{"formula": "r-BN", "sg": "#160", "case": "Si-on-N substitution, substitution level 1/32", "xc": "DD-RSH-CAM", "remark": "doubtful", "calculated maximum gap around the Fermi energy [eV]": 2.789, "expt.": "undoped BN (3-layer polytype, R3m): optical gap = 5.95 eV (8 K, micro-photoluminescence)"}
{"formula": "TaW2Mo", "sg": "Immm", "case": "(010) surface, 4.5 Å film", "xc": "DFT-PBEsol", "density of states within about 0.2 eV of the Fermi energy [states/eV per atom]": 1.280}